{"formula": "tetragonal AgCoSc2", "sg": "P4/mmm", "case": "at a pressure of 6 GPa", "xc": "DFT (r2SCAN)", "cell volume per atom [Å³/atom]": 16.8}
{"formula": "tetragonal AgCaO4P", "sg": "I-4", "xc": "MACE-MPA-0 (machine-learned potential)", "ΔE_f [eV per atom]": -2.30}
{"formula": "CaCu2Sn2", "sg": "C2/m", "xc": "hybrid DFT (HSE06)", "bulk modulus K [GPa]": 64}
{"formula": "rhombohedral Al2CNOSc", "sg": "R-3m", "case": "uniaxial strain ε = -1.5% along [11-20]", "xc": "mBEEF", "computed bandgap [eV]": 0.34}
{"formula": "orthorhombic Cu2S4SiZn", "sg": "Pmn21", "case": "uniaxial strain ε = +2.25% along [001]", "xc": "DFT (r2SCAN)", "remark": "without LO-TO splitting", "maximum zone-center phonon frequency (no LO-TO splitting) [1/cm]": 513}
{"formula": "orthorhombic CdPb4S5", "sg": "Immm", "xc": "DFT (PBEsol)", "remark": "without LO-TO splitting", "maximum zone-center phonon frequency (no LO-TO splitting) [1/cm]": 248}
{"formula": "trigonal BaBiMoO6", "sg": "P312", "xc": "SevenNet-l3i5 (machine-learned potential)", "polycrystalline shear modulus in the Voigt-Reuss-Hill approximation [GPa]": 23.36, "VRH-averaged elastic modulus E [GPa]": 62.70, "elastic stiffness constant C11 [GPa]": 143.0, "elastic stiffness constant C12 [GPa]": 96.35, "elastic stiffness constant C13 [GPa]": 37.12, "elastic stiffness constant C33 [GPa]": 61.35}
{"formula": "CGe3Si", "sg": "Imm2", "xc": "DFT (r2SCAN)", "density of states within about 0.2 eV of the Fermi energy [states/eV per atom]": 0.043}
{"formula": "defect stannite In2Se4Zn", "xc": "N12", "remark": "doubtful", "mean clamped-ion dielectric constant": 7.497, "directionally averaged long-wavelength refractive index": 2.738, "experiment": "In2Se4Zn (I-4): electronic permittivity = 6.84 (film, nanostructure, transmittance and reflectance)"}
{"formula": "orthorhombic AgTeTl", "sg": "Pnma", "xc": "rVV10", "computed bandgap [eV]": 0.50}
{"formula": "monoclinic Ag2AuBrSe3Te", "sg": "Cm", "xc": "SCAN", "remark": "doubtful: it includes the strain energy of another functional's geometry", "formation energy referenced to the R3m phases of Ag3TeSe3Br and Au3TeSe3Br [meV atom⁻¹]": -7.694}
{"formula": "tetragonal Ca4Se5Zn", "sg": "I-4m2", "xc": "hybrid DFT (HSE06)", "computed minimum direct band gap [eV]": 2.991}
{"formula": "orthorhombic MgO2Zn", "sg": "Pmmn", "case": "at a pressure of 8 GPa", "xc": "HSE06+BSE", "RI at 589 nm (incl. excitons)": 1.931}
{"formula": "α-Br3Ti", "xc": "rVV10", "magnetization M [μB/atom]": 0.25}
{"formula": "tetragonal Cu2S4SnZn", "sg": "I-42m", "case": "uniaxial strain ε = +2.25% along [100]", "xc": "DFT (LDA)", "cell volume per atom [Å³/atom]": 19.0, "experiment": "unstrained Cu2S4SnZn (I-4): volume = 20.02 Å³/atom (293 K, diffraction)"}
{"formula": "tetragonal AgCuO4S", "sg": "I-4", "xc": "PBEsol+U+D3", "m_h* (harmonic average over directions) [m₀]": 1.545}
{"formula": "triclinic F6FeIn", "sg": "P-1", "xc": "hybrid DFT (HSE06)", "cell volume per atom [Å³/atom]": 15.0}
{"formula": "triclinic Ge4P4Ru", "sg": "P1", "case": "-1.5% isotropic strain within the (001) plane", "xc": "DFT (r2SCAN)", "lowest Γ-point phonon frequency excluding acoustic modes (imaginary reported as negative) [1/cm]": 141.0}
{"formula": "trigonal AlO4Sb", "sg": "P3121", "xc": "r2SCAN+D4", "cell volume per atom [Å³/atom]": 14.9}
{"formula": "cubic GaNSc3", "sg": "Pm-3m", "xc": "SCAN", "density of states within about 0.2 eV of the Fermi energy [states/eV per atom]": 0.446}
{"formula": "Cu3Au3Ga2", "sg": "Fmmm", "xc": "PBEsol+D3(BJ)", "remark": "doubtful: it includes the strain energy of another functional's geometry", "formation energy referenced to the Pm-3m phases of Cu3Ga and Au3Ga [meV atom⁻¹]": 0.334}
{"formula": "hexagonal In", "sg": "P63/mmc", "case": "starting from the P63/mmc structure", "xc": "hybrid DFT (HSE06)", "remark": "doubtful: the k-mesh, or the interpolation on it, may be too coarse", "density of states within about 0.2 eV of the Fermi energy [states/eV per atom]": 0.388}
{"formula": "tetragonal CoNNi2Pd", "sg": "P4/mmm", "xc": "DFT (PBEsol)", "remark": "not the ground state", "mass density [g cm⁻³]": 9.402, "mean nearest-neighbour (NN) spacing [Å]": 2.019, "unit-cell parameter a [Å]": 3.770, "lattice parameter c [Å]": 3.687, "average of the 12 shortest interatomic distances from the Pd site [Å]": 2.646}
{"formula": "tetragonal Li2O4SiSr", "sg": "I-42m", "xc": "SCAN", "cell volume per atom [Å³/atom]": 11.1}